Al3 B1 Ni8 (P422) by GGA-PBEsol => bulk modulus B 167 GPa
Mg1 O4 Sn1 Zn2 (Pmm2) by vdW-DF2 (remark: doubtful) => hole eff. mass (directional harmonic avg.) 0.843 mₑ
Pb3O4 (Pbam), -0.75% biaxial strain in the (100) plane by M06-SX => calculated min. direct gap 2.691 eV
Al1 As1 P1 Sb1 (Cc), at the lattice parameters of TlAlPAs by GGA-PBEsol => average distance from each atom to its closest neighbor 2.448 Å, average of the 4 shortest interatomic distances from the Sb site 2.758 Å
In3NPAs (P3m1), at 1 GPa by SCAN => electronic density of states near the Fermi level (within about 0.2 eV) 0.102 states/eV per atom
Al1 C2 Mo1 Nb2 (P63mc) by WC => electronic density of states near the Fermi level (within about 0.4 eV) 0.410 states/eV per atom
ordered In0.2Al0.8N (I-4) by r2SCAN0 => calculated min. direct gap 5.197 eV; vs experiment: In0.2Al0.8N (alloy, P63mc): band gap 4.24 eV (film, along c, 300 K, spectroscopic ellipsometry)
Ga2 Ti5 W1 (I4/mmm) by r²SCAN (remark: doubtful) => e-ph resistivity at 300 K (I ∥ ab) 70.36 μΩ cm, 300 K lattice-scattering resistivity along c 155.0 μΩ cm, electron-phonon coupling strength λ 0.764, electron mean free path (EMFP) at 300 K 1.498 nm
NaAlSe2O8 (C2/m) by GGA-PBEsol => Debye temperature ΘD from the average sound velocity 403.5 K
Co2 Nb1 V1 (P4/mmm) by GGA-PBEsol => electronic density of states near the Fermi level (within about 0.4 eV) 1.168 states/eV per atom, max. Γ phonon freq. (computed cell) 303.5 cm⁻¹, mixing energy relative to CoV and CoNb in the P4/mmm structure 21.40 meV per atom
As1 Mg2 Sb1 Sr1 (P3m1), at the lattice parameters of CaMg2AsSb by GW (G0W0@HSE06) => calculated energy gap 1.88 eV
CsCl-type FeSi by MS2 => atomic volume 10.3 Å³ per atom
ScCo2Zr (Fm-3m) by HSE06 => electronic density of states near the Fermi level (within about 0.2 eV) 0.368 states/eV per atom, spin polarization ratio near the Fermi energy 37.41 %, maximum local spin moment 1.566 Bohr magnetons
MoSTe (R3m) by r2SCAN+D3(BJ) => cell length a 3.350 Å, cell length c 19.50 Å, D_calc 6.718 g/cm3, average distance from each atom to its closest neighbor 2.519 Å, shortest Mo nearest-neighbour distance 2.424 Å, maximum first-shell Mo–neighbour separation r_max 2.709 Å
ordered Cs1.5Rb0.5AuP (Pm), (001) in-plane biaxial strain of +3% by r²SCAN (remark: doubtful) => mean clamped-ion dielectric constant 6.129, isotropically averaged refractive index n(λ → ∞) 2.476
Ge2 Ti1 (I4/mmm), at the lattice parameters of MoGe2 by HSE06 (remark: without LO-TO splitting) => maximum zone-center phonon frequency (no LO-TO splitting) 248 cm⁻¹